ScMn$_2$Al$_9$ (No. 191) by DFT-PBE -> mean atomic volume 15.8 Å3/atom
RuGeS$_4$ (No. 65), under an applied pressure of 2.5 GPa by DFT-PBEsol -> cell length a 7.541 Å, b-axis length 7.628 Å, cell length c 3.667 Å, ρ 4.754 g/cc, mean nearest-neighbour distance 2.323 Å, Ge-site bond length averaged over the 6 nearest neighbours 2.364 Å
InGa$_4$AlN$_6$ (No. 8) by DFT-PBEsol -> hole conductivity effective mass (directional harmonic mean) 0.486 m₀
zinc sulphide (No. 216), same cell size and shape as ZnSe by GW (G₀W₀@PBEsol) -> calculated E$_{gap}$ 2.56 eV; vs experimental value: unstrained ZnS (zincblende, F-43m): band gap 3.8 eV (direct)
Y2HfGeO7 (Cm) by DFT-PBEsol -> ρ 5.473 g/cc, mean nearest-neighbour distance 1.908 Å, cell length a 6.857 Å, b-axis length 9.261 Å, cell length c 5.270 Å, lattice angle β of the conventional cell 101.2 °
gray antimony (Sb), -1% (0001) biaxial strain by revPBE+D3(BJ) -> total energy per atom referenced to zero strain 1.933 meV atom⁻¹, average of the two in-plane principal stresses (tension taken as positive) -0.779 GPa
Ga$_2$PSb (No. 160), -3% equibiaxial strain in (0001), other strain components zero by revTPSS -> density of states within about 0.2 eV of the Fermi energy 0.037 states/eV per atom, total energy per atom referenced to zero strain 21.93 meV atom⁻¹, average of the two in-plane principal stresses (tension taken as positive) -5.110 GPa
magnesium dichloride (No. 58) by DFT-PBEsol -> Hill-averaged shear modulus G$_H$ 22.17 GPa, Hill-averaged Young's modulus 55.41 GPa, speed of sound (longitudinal, polycrystalline) 5.188 km s⁻¹, shear sound speed (polycrystalline) 2.996 km s⁻¹, Debye temperature Θ$_D$ from the average sound velocity 357.0 K
HfTaSi$_2$ (No. 166), -1% uniaxial deformation along [11$\bar{2}$0] by LDA (VWN) -> density of states within about 0.2 eV of the Fermi energy 0.548 states/eV per atom, mean Fermi velocity ⟨v$_F$⟩ 4.651 10⁵ m/s
YSc4InN6 (Cm) by DFT-PBEsol -> average electron effective mass 0.27 m₀
BeZn$_3$S$_4$ (No. 156) by DFT-PBEsol -> Debye temperature Θ$_D$ from the average sound velocity 397.2 K
GaIn3P2Sb2 (R3m) by LAK -> calculated E$_{gap}$ 0.00 eV
LaAl$_3$C$_3$ (No. 194) by DFT-PBE -> density of states within about 0.4 eV of the Fermi energy 0.168 states/eV per atom
Hf$_2$Si$_2$SO$_7$ (No. 8) by DFT-PBE (remark: doubtful) -> average electron effective mass 1.76 m₀
V6GeSi (Pm-3), +2.4% uniaxial strain along [001], other dimensions held by DFT-PBE -> mean nearest-neighbour distance 2.406 Å, minimum first-shell distance around Si 2.640 Å, longest Si–neighbour distance in the first coordination sphere 2.673 Å
TiTa$_2$C$_2$Si (No. 164) by DFT-PBEsol -> mean atomic volume 12.5 Å3/atom
RuPd2NiGe2 (P-4m2), +0.5% biaxial strain in the (001) plane by DFT-PBEsol -> density of states within about 0.2 eV of the Fermi energy 0.762 states/eV per atom, total energy per atom referenced to zero strain 0.403 meV atom⁻¹, average of the two in-plane principal stresses (tension taken as positive) 0.956 GPa
hexagonal potassium antimonide by DFT (LDA) -> lowest q = 0 optical phonon frequency ν$_{opt}$ (minus sign if imaginary) 38.02 cm-1
Sr2FeWO6 (P21/c) by DFT-r2SCAN -> largest local magnetic moment (spin contribution) 3.680 μB; vs experimental value: ordered moment 3.86 μB (for Fe, 10 K, neutron powder diffraction)
In3PAs2 (I-4m2) by DFT-PBE (remark: without LO-TO splitting) -> top zone-centre optical mode 285 cm-1
monoclinic barium bismuthate (No. 12) by DFT-PBE (remark: doubtful: the gap is so narrow that the bands may be crossed or inverted) -> calculated E$_g$ (direct) 0.854 eV
tantala (No. 65), +2% uniaxial deformation along [010] by DFT-PBEsol -> total energy per atom referenced to zero strain 4.739 meV atom⁻¹, uniaxial stress (+ tensile, − compressive) 5.394 GPa
In$_4$Ga$_2$P$_3$As$_3$ (No. 8) by DFT-HSE06 -> calculated E$_{gap}$ 1.26 eV
orthorhombic BTO, +3% (001) biaxial strain by DFT (LDA) -> cell length a 4.053 Å, b-axis length 5.773 Å, cell length c 5.538 Å, ρ 5.977 g/cc, mean nearest-neighbour distance 2.065 Å, minimum first-shell distance around O 1.863 Å; vs experimental value: BaTiO3 (Amm2): a = 3.99, b = 5.669, c = 5.682 Å (diffraction, on the paper's own axes); unstrained BaTiO3 (P4mm): density 6 g/cm³ (300 K)